DFT results

| Compound | Space group | System | Method | Remark | Result | experiment |
|---|---|---|---|---|---|---|
| K2PdS8O26 | P-1 | (-111) surface, ending in half a plane of O over O | r2SCAN | - | surface energy 0.1 J/m2 | - |
| monoclinic Ga2O3 | - | complex of Al on the Ga site and interstitial O | HSE06 | the host may rearrange around Al_Ga–O_i(+2) | transition level above valence band (+2/+1) 0.35 eV; transition level below conduction band (+2/+1) 3.83 eV | - |
| zincblende AsGa | F-43m | complex of C on the As site and H in an interstitial position | HSE06 | - | net spin moment (charge 0) 0 μB | - |
| wurtzite SeZn | P63mc | antisite Zn on the Se sublattice | r2SCAN with HSE06 band edges | - | zero phonon line (hole capture at charge +1) 1.25 eV; relaxation energy (hole capture at charge +1) 0.52 eV; mean phonon energy (hole capture at charge +1) 17 meV; lower bound on the Huang Rhys factor (hole capture at charge +1) 30.4; classical barrier to nonradiative capture (hole capture at charge +1) 0.26 eV; emission peak if radiative (hole capture at charge +1) 0.73 eV | - |
| orthorhombic F6GeZr | Cmme | - | r2SCAN+rVV10 | - | exfoliation energy 19.4 meV/Å²; exfoliation energy 49 meV/atom; exfoliation energy without relaxing the layer 25.9 meV/Å²; layer ionisation energy 7.39 eV | - |
| orthorhombic Sb2Se3 | Pnma | (100) facet, Se-terminated, with Sb beneath, from the bulk band edges | HSE06 | - | ionization energy 5.2 eV | ionisation energy 5.13 eV (orthorhombic, Pbnm setting, (100) face, XPS valence band edge and secondary electron cut-off) |
| orthorhombic MgO4Se | Cmcm | Mg monovacancy | r2SCAN with HSE06 band edges | - | zero phonon line (electron capture at charge -1) 2.84 eV; relaxation energy (electron capture at charge -1) 1.27 eV; mean phonon energy (electron capture at charge -1) 82 meV; lower bound on the Huang Rhys factor (electron capture at charge -1) 15.5; classical barrier to nonradiative capture (electron capture at charge -1) 0.48 eV; emission peak if radiative (electron capture at charge -1) 1.57 eV | - |
| monoclinic HfO2 | - | complex of Sn on the Hf site and F in an interstitial position | HSE06 | Sn_Hf–F_i can rearrange into a lower defect | net spin moment (charge 0) 1 μB; net spin moment (charge -1) 0 μB; net spin moment (charge -3) 0 μB | - |